DFT (PBE) predicts that copper gallium silicide (CuGaSi) (F-43m) has a lowest zone-centre optic mode frequency (negative when imaginary) of 107.4 1/cm.
vdW-DF-C09 predicts that cuprite cuprous oxide (remark: without LO-TO splitting) has a highest optical phonon frequency at Γ of 657 1/cm. When Cu2O (Pn-3m) is measured, the highest zone-centre phonon is 79 meV (Γ4- (Γ15-) mode).
revPBE gives t-hafnium oxide a calculated band-gap energy of 4.61 eV. Experiment gives HfO2 (phase not stated) a band gap of 5.6 eV (approximate, gate dielectric).
DFT (r2SCAN) predicts that cesium cobalt fluoride (Cs3CoF6) (Fm-3m) (remark: not the ground state) has a largest local magnetic moment (spin contribution) of 3.104 μ_B.
RPBE predicts that NiAs-type vanadium phosphide (P63/mmc) (remark: doubtful: a missing or small moment may come from starting with too little spin, or none) has a mean atomic volume of 13.8 Å³ per atom. In experiments on it, the volume is 13.62 Å³/atom (diffraction).
DFT-LDA predicts that indium fluoride (In2F) (P-3m1) (remark: doubtful: it includes the strain energy of another functional's geometry) has a formation enthalpy of -1.01 eV per atom.
MACE-MPA-0 (machine-learned potential) gives stannite Cu2ZnGeSe4 (I-42m) (+3% biaxial strain in the (001) plane, other dimensions held) a total energy per atom referenced to zero strain of 14.97 meV per atom and a mean in-plane stress σ∥ (positive = tensile) of 3.298 GPa.
DFT (PBE) gives intermetallic SrAl4 (I4/mmm) a ρ of 2.897 g cm⁻³, a mean NN distance of 2.807 angstrom, a cell parameter a of 4.464 angstrom, a cell parameter along the c axis of 11.25 angstrom and a mean distance d_avg of the 16 nearest atoms from the Sr site of 3.504 angstrom. As measured, it has a density of 2.948 g/cm³ (X-ray density) and a = 4.45, c = 11.187 Å (single crystal, single-crystal X-ray diffraction).
DFT (PBE) predicts that intermetallic YAuIn (P-62m) has a ρ of 9.542 g cm⁻³, a mean NN distance of 2.944 angstrom, a cell parameter a of 7.732 angstrom, a cell parameter along the c axis of 4.040 angstrom and a mean distance d_avg of the 11 nearest atoms from the Y site of 3.249 angstrom. Experimentally, it has a = 7.684, c = 3.909 Å (Fe2P type, sample contained a second phase, X-ray powder diffraction).
DFT (PBEsol) predicts that WMoN2 (Cc) (+1.5% biaxial strain in the (010) plane) has a density of states N(E) averaged over approximately EF ± 0.4 eV of 0.409 states/eV per atom, a total energy per atom referenced to zero strain of 9.994 meV per atom and a mean in-plane stress σ∥ (positive = tensile) of 10.75 GPa.
SevenNet-0 (machine-learned potential) gives InAlNSb (P3m1) a mean atomic volume of 22.0 Å³ per atom.
PET-OMAD-S (machine-learned potential) gives yttrium gallium aluminum nitride (YGa3Al2N6) (P3m1) a lowest zone-centre optic mode frequency (negative when imaginary) of 32.97 1/cm.
SevenNet-0 (machine-learned potential) predicts that ordered Ta0.5Nb0.5N (P3m1) has an incompressibility of 209 GPa.
SevenNet-l3i5+D3(BJ) (machine-learned potential) gives GaAl2BAs4 (Cm) a mean atomic volume of 20.3 Å³ per atom.
r2SCAN+rVV10 predicts that Mg4HfN4 (P-43m) has an electron band mass of 0.44 m_e.
DFT (PBEsol) predicts that rock-salt magnesium selenide has a calculated minimum direct energy gap of 2.511 eV. When MgSe (zinc blende, F-43m) is measured, the band gap is 4.05 eV (300 K).
DFT (PBEsol) predicts that lithium gold oxide (Li3AuO) (Pm-3m) has a polycrystalline shear modulus in the Voigt-Reuss-Hill approximation of 36.37 GPa, an isotropic Young's modulus in the Voigt–Reuss–Hill (VRH) scheme of 89.90 GPa, an elastic stiffness c11 of 93.11 GPa, an elastic stiffness c12 of 38.54 GPa and an elastic stiffness c44 of 44.09 GPa.
DFT (PBEsol) gives intermetallic FeCoNi2 (Pmma) a density of states N(E) averaged over approximately EF ± 0.2 eV of 0.713 states/eV per atom, a spin polarization around the Fermi energy of -56.00 % and a largest local magnetic moment (spin contribution) of 2.723 μ_B.
PET-MAD-S 1.6 (machine-learned potential) predicts that Na2Ni2CS (P4mm) (remark: doubtful: it relaxed to a cell whose proportions differ from the given one's by over 8%) has a mean atomic volume of 18.1 Å³ per atom.
DFT (PBEsol) gives orthorhombic zinc silicon nitride (ε_[010] = -3%, uniaxial) a mean atomic volume of 10.1 Å³ per atom.
PET-OMat-S (machine-learned potential) gives SrAu2As2 (P4/nmm) a mean atomic volume of 22.8 Å³ per atom.
DFT-LDA predicts that Na3HI2 (P4/mmm) has a mean atomic volume of 29.5 Å³ per atom.
PBE+D3(BJ) predicts that VReS3Te (P3m1) (on the lattice of WReS3Te) has a magnetization M of 0.11 μB per atom.
PBE+U gives HfVO4 (Cmmm) a magnetization M of 0.17 μB per atom.